PbBrF (lead fluorobromide) (P4/nmm, no. 129) by HSE06+D3 -> theoretical lowest direct bandgap 3.54 eV
B6P (R-3m), on the r2SCAN structure by DD-RSH-CAM -> theoretical lowest direct bandgap 3.62 eV
Ba2GaSe4 (P21/c), on the r2SCAN+rVV10 structure by LAK -> theoretical lowest direct bandgap 1.53 eV [experimental value: band gap = 1.63 eV (UV/vis/NIR diffuse reflectance)]
Na2CdSnS4 (C2) by HSE06+D3 -> theoretical lowest direct bandgap 3.08 eV